Calculated properties

Within rev-vdW-DF2, NbW₂Mo [Fm-3m, no. 225] is found to have an average volume per atom of 16 Å³ per atom. Within HSE12s, CaAuAlSi₂ [I-4m2, no. 119] is found to have a min. optical phonon freq. at Γ (imag. as negative) of -129.4 cm^-1. In experiments on Sr2SiO4 (phase not stated), the formation enthalpy is -2305 kJ/mol, or -3.413 eV/atom. Sr₂SiO₄ [Fddd, no. 70] was studied in MS0, where its formation enthalpy equals -3.2 eV per atom. Cu₃SbSe₄ [P-43m, no. 215] was studied in v2-sregTM, where its density of states within about 0.2 eV of the Fermi energy equals 0.328 states/eV per atom. YPd₂Al [P6₃/mmc, no. 194] (+3.38% [11-20]/[1-100] shear strain) was studied in r2SCAN+SOC, where its density of states within about 0.2 eV of the Fermi energy equals 0.547 states/eV per atom, its strain energy equals 2.062 meV/atom and its shear stress component equals 1.133 GPa. SrSnO₃ [Cmcm, no. 63] was studied in GGA-PBEsol, where its B0 equals 136 GPa. TiAgNiAl [F-43m, no. 216] was studied in BEEF-vdW, where its formation enthalpy equals -0.2 eV per atom. Sn₂S₃Se [Ima2, no. 46] (-3% (001) biaxial strain) was studied in HSE, where its calculated energy gap equals 1.3 eV. In4S5Te [C2/m] was studied in mBEEF, where its average volume per atom equals 25 Å³ per atom. BeZn₃S₄ [P-4m2, no. 115] was studied in LDA, where its average high-frequency dielectric constant equals 5.933, its directionally averaged long-wavelength refractive index equals 2.436 and its extraordinary minus ordinary refractive index equals 0.014. Within rSCAN, Y2Si3 [Fdd2] is found to have a calculated energy gap of 0.0 eV. RbSrH₂F [P4/mmm, no. 123] was studied in r2SCAN-L, where its average electron effective mass equals 0.52 m_e. HgBe₃S₃Se [R3m, no. 160] was studied in SCAN, where its average volume per atom equals 17 Å³ per atom. PbCdSn₂Se₄ [P2/m, no. 10] was studied in r²SCAN, where its distance from tin to the closest atom in its first coordination shell equals 2.959 angstrom and its longest center-to-vertex distance in the Sn coordination polyhedron equals 3.060 angstrom. Ga₂AlBSb₄ [R3m, no. 160] was studied in GGA-PBEsol, where its density of states within about 0.2 eV of the Fermi energy equals 0.040 states/eV per atom, its Hill-averaged shear modulus GH equals 33.84 GPa, its Young's modulus (Voigt–Reuss–Hill average) equals 85.29 GPa, its second-order elastic constant C11 equals 104.1 GPa, its second-order elastic constant C12 equals 35.71 GPa and its second-order elastic constant C13 equals 31.49 GPa. SrPd5 [P6/mmm] was studied in SevenNet-l3i5 (machine-learned potential), where its highest Gamma-point phonon wavenumber of the calculated cell equals 228.1 cm^-1. Within HSE, BePbS₂ [Pmc2₁, no. 26] is found to have a min. optical phonon freq. at Γ (imag. as negative) of 41.15 cm^-1. Ni3Sb [P63/mmc] was studied in HSE, where its calculated energy gap equals 0.0 eV. Within r2SCAN+D3(BJ), CuAlCOCl₄ [P-1, no. 2] (+0.5% [100] uniaxial strain) is found to have a longest center-to-vertex distance in the Cu coordination polyhedron of 1.802 angstrom and an average lateral strain of -0.074 %. Within PET-MAD-S 1.6 (machine-learned potential), SnGe3Te8 [P-4] (remark: doubtful: it relaxed to a cell whose proportions differ from the given one's by over 8%) is found to have a formation enthalpy of -0.1 eV per atom. VNb₂ [Cmmm, no. 65] was studied in r²SCAN, where its min. optical phonon freq. at Γ (imag. as negative) equals 117.0 cm^-1. Experiment gives CuTi2Sb3 (P-4m2) a volume of 22.18 Å³/atom (diffraction). CuTi₂Sb₃ [P-4m2, no. 115] was studied in SG4, where its average volume per atom equals 19 Å³ per atom. blue gold (AuIn₂) (-1.6% [111] uniaxial strain) was studied in GGA-PBEsol, where its min. optical phonon freq. at Γ (imag. as negative) equals 117.0 cm^-1. Within r²SCAN, MnFe₃ [P6₃/mmc, no. 194] is found to have a calculated energy gap of 0.0 eV. Within GFN1-xTB (tight binding), In3GaP4 [P3m1] is found to have an average volume per atom of 25 Å³ per atom. SrMn₂Cl₆ [P-31m, no. 162] was studied in HSE, where its hole effective mass mh* harmonically averaged over directions equals 1.852 m_e, its Hill-averaged shear modulus GH equals 13.69 GPa, its Young's modulus (Voigt–Reuss–Hill average) equals 36.28 GPa, its second-order elastic constant C11 equals 57.69 GPa, its second-order elastic constant C12 equals 29.14 GPa and its second-order elastic constant C13 equals 25.41 GPa. Na₂CuAg₃Cl₆ [C2, no. 5] (-3.6% (100) biaxial strain) was studied in GGA-PBEsol (remark: doubtful), where its average volume per atom equals 25 Å³ per atom. V₄PdZn [P4/mmm, no. 123] was studied in PET-OMat-S (machine-learned potential), where its min. optical phonon freq. at Γ (imag. as negative) equals 40.08 cm^-1. Within r2SCAN+D3(BJ), InGa₃Te₃S [P3m1, no. 156] (+2% (0001) biaxial strain) is found to have a min. optical phonon freq. at Γ (imag. as negative) of 17.67 cm^-1. Within r²SCAN, VSe₂ [Pnma, no. 62] (at the lattice parameters of HfSe₂) (remark: doubtful; without LO-TO splitting) is found to have an ω_max(Γ) of 227 cm^-1. Mg₂CdZnSe₄ [I-42m, no. 121] was studied in GGA-PBEsol, where its average volume per atom equals 26 Å³ per atom. In₂SnSTe₂ [P3m1, no. 156] was studied in SG4, where its density of states within about 0.2 eV of the Fermi energy equals 0.438 states/eV per atom.